Computed values

## BaZn2(PO4)2 [P2_1/c]
DFT (r2SCAN) results
V/N: 14.8 Å3/atom
measured: volume = 14.78 Å³/atom (diffraction)

## Sc4IrIn3 [P4/mmm]
DFT (PBEsol) results
V/N: 20.3 Å3/atom

## U2Ru6B [Fm-3m]
DFT (r2SCAN) results
V/N: 14.7 Å3/atom

## Ho6As5Br [C2/m]
DFT (r2SCAN) results
V/N: 24.1 Å3/atom

## Zr8C7 [Fm-3m]
DFT (r2SCAN) results
V/N: 13.9 Å3/atom

## caesium tetrabromocadmate [Pnma]
DFT (r2SCAN) results
V/N: 41.8 Å3/atom
measured: volume = 40.60 Å³/atom (diffraction)

## Mg2InPN4 [Pmn2_1]
r²SCANh results
V/N: 11.8 Å3/atom

## In2SbSe [P4/mmm]
DFT (PBEsol) results
V/N: 25.8 Å3/atom

## Y3Pt7Si4 [C2/m]
DFT (r2SCAN) results
V/N: 17.0 Å3/atom

## Mg3TiO4 [Pm-3m]
DFT (r2SCAN) results
V/N: 9.6 Å3/atom

## Zn2SeS [P-4m2]
DFT (r2SCAN) results
V/N: 21.1 Å3/atom

## Tl2Ni3S4 [Fmmm]
r²SCAN+rVV10 results
V/N: 19.9 Å3/atom

## Ag8Hg3Ge4OsTe8S8 [P1]
r²SCANh results
V/N: 26.7 Å3/atom

## Y18Cu6ZrSi5S42 [R3]
r²SCANh results
V/N: 20.3 Å3/atom

## cubic titanium(II) oxide, non-spin-polarized
DFT (r2SCAN) results
V/N: 9.6 Å3/atom
measured: TiO (Fm-3m): volume = 9.89 Å³/atom (diffraction)

## NbNi9Sn2 [P4/mmm]
DFT (r2SCAN) results
V/N: 12.4 Å3/atom